Simulation summary

Task: estimate the HSE06 result for YSeS (space group #8).
Answer: theoretical lowest direct bandgap 2.766 eV

Task: estimate the SevenNet-l3i5 (machine-learned potential) result for LiNi$_3$C (space group #221) (remark: without LO-TO splitting).
Answer: ω$_{max}$(Γ) 648 cm⁻¹

Task: estimate the r²SCAN result for Cu$_3$In$_2$Bi (space group #38).
Answer: cell parameter a 4.238 Å, b-axis lattice constant 4.238 Å, cell length c 13.13 Å, ρ$_{calc}$ 8.859 g/cm3, average nearest-neighbor distance 2.643 Å and smallest first-neighbour distance of bismuth 2.859 Å

Task: estimate the HLE16 result for Mg3Al2SiO8 (space group Cm) (+1% biaxial strain in the (010) plane).
Answer: CBM effective mass 0.45 m_0

Task: estimate the HSE06 result for Sc$_3$GeN (space group #221).
Answer: bulk modulus B$_0$ 125 GPa

Q: What does PBEsol give for CoPt6Mn5 (space group Cmmm)?
A: The cell volume per atom is 14 Å³/atom.

Q: What does PBEsol give for Lu$_3$SbO$_3$ (space group #12)?
A: The lowest zone-center optical phonon frequency (negative if imaginary) is 53.52 cm⁻¹.

Q: What does PBEsol give for CrAu$_3$ (space group #221)?
A: The C$_{12}$ is 148.2 GPa, the C$_{44}$ is 38.68 GPa, the max. atomic spin moment m$_s$ is 3.684 μ_B, the magnetocrystalline anisotropy energy (MAE, easy axis positive) is 0.000 meV atom⁻¹, the K$_{MCA}$ (> 0 for an easy axis) is 0.000 MJ/m³ and the orbital part of the moment on the most strongly magnetic element is -0.032 μ_B.

Q: What does MS0 give for CuSbF$_6$ (space group #148) (remark: doubtful: it includes the strain energy of another functional's geometry)?
A: The formation energy from the elements is -2.0 eV per atom.

Task: estimate the GW (G0W0@HSE06) result for YAuOS (space group #67).
Answer: theoretical energy gap 0.8 eV

Task: estimate the vdW-DF3-opt1 result for WOCl$_4$ (space group #79).
Answer: isotropic shear modulus μ (Hill approximation) 12.01 GPa, VRH Young's modulus 29.50 GPa, C$_{11}$ 20.20 GPa, C$_{12}$ 10.75 GPa and C$_{13}$ 9.48 GPa

Q: What does LDA give for C10H8FNO2S (space group P-1)?
A: The theoretical energy gap is 4.1 eV.

As measured, Ta2O5 (Pmmm) has a volume of 12.73 Å³/atom (diffraction).
Q: What does rVV10 give for Ta2O5 (space group C2/m) (remark: doubtful)?
A: The cell volume per atom is 14 Å³/atom.

Task: estimate the v2-sregTM result for CrPt$_2$Al (space group #123).
Answer: density of states within about 0.4 eV of the Fermi energy 0.425 states/eV per atom and max. atomic spin moment m$_s$ 3.360 μ_B

Task: estimate the PBEsol result for MnNi$_3$Co (space group #107).
Answer: density of states within about 0.2 eV of the Fermi energy 1.317 states/eV per atom, spin polarization near the Fermi level -47.36 % and max. atomic spin moment m$_s$ 3.188 μ_B

Q: What does TASK give for ordered CdS$_{0.75}$Se$_{0.25}$ (space group #6) (shear strain of +1.5% between the [100] and [001] directions)?
A: The theoretical lowest direct bandgap is 2.390 eV.

Q: What does r²SCAN give for MoW$_6$ (space group #12) (at 12 GPa)?
A: The cell parameter a is 18.01 Å, the b-axis lattice constant is 4.428 Å, the cell length c is 2.714 Å, the ρ$_{calc}$ is 18.49 g/cm3, the average nearest-neighbor distance is 2.711 Å and the smallest first-neighbour distance of tungsten is 2.710 Å.

Q: What does r2SCAN+rVV10 give for C10H8Br2F2Sb2Ni (space group P-1) (remark: doubtful: it includes the strain energy of another functional's geometry)?
A: The formation energy from the elements is -0.1 eV per atom.

Task: estimate the PET-OMAD-S (machine-learned potential) result for BaSrHgSi (space group #216).
Answer: bulk modulus B$_0$ 34 GPa

Task: estimate the PET-MAD-S 1.6 (machine-learned potential) result for La$_2$GaAl$_2$Sn (space group #44).
Answer: E$_{rel}$ (reference: P-6m2 ordering, 25% unlike pairs) -26.45 meV atom⁻¹

Task: estimate the HSEsol result for Co$_2$Ag$_2$CuNi (space group #12).
Answer: density of states within about 0.4 eV of the Fermi energy 0.273 states/eV per atom, spin polarization near the Fermi level -17.55 % and max. atomic spin moment m$_s$ 2.204 μ_B

Task: estimate the EAM (force field) result for Zr$_5$Pt$_3$ (space group #115).
Answer: lowest zone-center optical phonon frequency (negative if imaginary) 22.91 cm⁻¹

Task: estimate the r2SCAN+D3(BJ) result for C6F4I2 (space group P21/c).
Answer: theoretical lowest direct bandgap 3.244 eV

Q: What does AK13 give for AlS (space group #194)?
A: The directional harmonic mean hole mass ⟨1/m$_h$*⟩⁻¹ is 1.008 m_0.

Q: What does PET-MAD-S 1.6 (machine-learned potential) give for Cs$_3$RhF$_6$ (space group #148)?
A: The bulk modulus B$_0$ is 35 GPa.

Task: estimate the HSE06+D3(BJ) result for C$_4$H$_{10}$F$_4$GeS$_2$ (space group #14) (at 6 GPa).
Answer: theoretical lowest direct bandgap 6.075 eV

Task: estimate the PET-OMat-S (machine-learned potential) result for Ta$_8$In (space group #139) (remark: doubtful: the cell is unstable against strain in DFT).
Answer: bulk modulus B$_0$ 168 GPa

Q: What does r²SCAN give for PbMoF$_6$ (space group #148) (remark: doubtful: two programs disagree under PBEsol)?
A: The ρ$_{calc}$ is 5.213 g/cm3, the cell parameter a is 5.424 Å and the cell length c is 15.65 Å.

Task: estimate the HSE06+D3(BJ) result for ordered SnS$_{1.5}$Te$_{0.5}$ (space group #156) (uniaxially strained by +3% along [1-100]).
Answer: density of states within about 0.2 eV of the Fermi energy 0.162 states/eV per atom

Experiment gives Kr (solid, Fm-3m) a band gap of 11.7 eV.
Q: What does mBEEF give for Kr (space group #225)?
A: The theoretical energy gap is 7.8 eV.

Q: What does SevenNet-0 (machine-learned potential) give for Ba$_3$NdZn$_4$ (space group #123)?
A: The isotropic shear modulus μ (Hill approximation) is 10.61 GPa, the VRH Young's modulus is 27.72 GPa, the C$_{11}$ is 36.41 GPa, the C$_{12}$ is 18.27 GPa, the C$_{13}$ is 17.33 GPa and the C$_{33}$ is 36.51 GPa.

Q: What does RS-DDH give for SrMgO$_4$ (space group #5) (biaxial ε$_∥$ = +1.5%, (100) plane)?
A: The onset of the high-absorption region (α ≥ 10/μm) is 6.581 eV, the power reflection coefficient at 589 nm is 6.361 %, the refractive index n (λ = 589 nm) is 1.675, the extinction coefficient k at 589 nm is 0.000, the refractive index n (λ = 193 nm) is 2.068 and the extinction coefficient k at 193 nm is 0.026.